- HfV₃Mg₂C₂ [P3m1]: PET-OMat-S (machine-learned potential) heat of formation -0.28 eV atom⁻¹
- LaPdSb2 [P4/nmm]: r2SCAN heat of formation -0.99 eV atom⁻¹
- CrAl [Fd-3m], +1.5% biaxial strain in the (110) plane: PBEsol ρ 5.081 g/cm³, average nearest-neighbor distance ⟨dNN⟩ 2.527 Å, minimum distance from Al to its nearest neighbors 2.547 Å, longest Al bond length in the first coordination shell 2.573 Å, strain perpendicular to the (110) plane -1.074 %
- Ba₂Ca₂Zn₂AsPBi₂ [Cm]: r2SCAN ρ 5.679 g/cm³, average nearest-neighbor distance ⟨dNN⟩ 2.868 Å, a-axis lattice constant 18.31 Å, length of lattice vector b 4.490 Å, c lattice constant 7.181 Å, interaxial angle β in the conventional cell 90.21 deg
- full-Heusler TiRu₂Si, uniaxial strain ε = -0.5% along [110]: r2SCAN ρ 8.717 g/cm³, average nearest-neighbor distance ⟨dNN⟩ 2.575 Å, minimum distance from Ru to its nearest neighbors 2.575 Å, longest Ru bond length in the first coordination shell 2.588 Å, average transverse strain 0.139 %
- chalcopyrite AgAlS2 [I-42d], +3% shear strain between [110] and [001]: GW (G0W0@PBEsol) calculated smallest valence-to-conduction band gap at the same k-point 3.010 eV [measured: unstrained AgAlS2 (I-42d): band gap = 3.13 eV (single crystal, room-temperature gap)]
- SrCu2O2 [I41/amd], +0.75% uniaxial strain along [110]: r2SCAN conduction-band effective mass 0.34 m₀
- Mo₂VTe₆ [C2/m]: HSE06 magnetic moment per atom 0.22 μB/atom
- TaMoRuIr₅ [Pmm2]: r2SCAN+rVV10 density of states within about 0.2 eV of the Fermi energy 0.437 states/eV per atom
- Ac₂SH₄ [R3̄m]: HSE06 average volume per atom 16.4 Å3/atom
- Au₃CoIn₂ [P3m1]: PET-OMat-S (machine-learned potential) heat of formation 0.10 eV atom⁻¹
- C₁₆H₂₄Br₄CuN₂ [C2]: HSE06+D3 magnetic moment per atom 0.02 μB/atom
- greenockite (cadmium(II) sulfide), biaxially strained by +2% in the (101̄0) plane, cell otherwise fixed: rSCAN hole conductivity effective mass (directional harmonic mean) 0.387 m₀ [measured: unstrained CdS (P63mc): hole mass = 0.8 m_e (300 K)]
- CsRb₂Ag₃As₂ [R3̄m]: LAK hole conductivity effective mass (directional harmonic mean) 0.857 m₀
- Sc₂Zr₃Co₂ [C2/m], under an applied pressure of 6 GPa: HSE06 calculated band-gap energy 0.00 eV
- Fe₃GaCd₂ [P4/mmm]: MACE-MPA-0 (machine-learned potential) average volume per atom 15.1 Å3/atom
- La2Ir3PdSi4 [P-4m2]: r2SCAN second-order elastic constant C33 238.7 GPa, second-order elastic constant C44 76.72 GPa, Poisson's ratio (Voigt–Reuss–Hill average) 0.369, longitudinal sound speed in the polycrystalline material 4.752 km/s, transverse elastic wave velocity in the polycrystal 2.167 km/s, ΘD (elastic) 278.4 K
- Ti2WCu6 [P6/mmm]: LAK density of states within about 0.2 eV of the Fermi energy 0.332 states/eV per atom
- SrAsF [Cmcm]: PBEsol average volume per atom 20.2 Å3/atom
- barium ozonide (BaO₆) [C2/c]: r2SCAN density of states within about 0.4 eV of the Fermi energy 0.615 states/eV per atom
- Ge₉Sn [I4̄], +0.8% (001) biaxial strain: PET-MAD-S 1.6 (machine-learned potential) average volume per atom 24.3 Å3/atom
- Ba₂ZnF₆ [I4/mmm]: HSE06 a-axis lattice constant 4.137 Å, c lattice constant 16.21 Å, ρ 5.435 g/cm³, average nearest-neighbor distance ⟨dNN⟩ 2.270 Å
- Pd3AuZn [C2/c]: HSE06 calculated band-gap energy 0.00 eV
- Sr4Bi2O [I4mm]: r2SCAN0 average volume per atom 31.5 Å3/atom
- AsGaO3 [P4mm]: DD-RSH-CAM calculated smallest valence-to-conduction band gap at the same k-point 3.867 eV
- copper(II) metavanadate (CuV₂O₆) [P1̄]: PBEsol+U maximum site-projected spin moment 0.748 μ_B [measured: ordered moment = 0.72 μB (for Cu, assuming one of two possible magnetic structures, extrapolated to 0 K, by neutron diffraction, on a powder)]
- hexagonal strontium nickelate [P6₃/mmc]: r2SCAN+rVV10 conduction-band effective mass 1.33 m₀
- YNiO₂ [P4/mmm], fixed LaNiO₂ cell: AM05+U (remark: doubtful) maximum site-projected spin moment 0.050 μ_B
- Fe₂CoNi₅ [Pmmm]: MEAM (force field) average volume per atom 11.2 Å3/atom
- Hf5C4O [R-3m]: optB88-vdW (remark: doubtful: it includes the strain energy of another functional's geometry) heat of formation -1.46 eV atom⁻¹
- In6AlPSb6 [Imm2]: SevenNet-0 (machine-learned potential) lowest zone-center optical phonon frequency (negative if imaginary) 26.41 1/cm
- YWO₄ [I4₁/a], under an applied pressure of 6 GPa: PET-OMat-S (machine-learned potential) average volume per atom 11.8 Å3/atom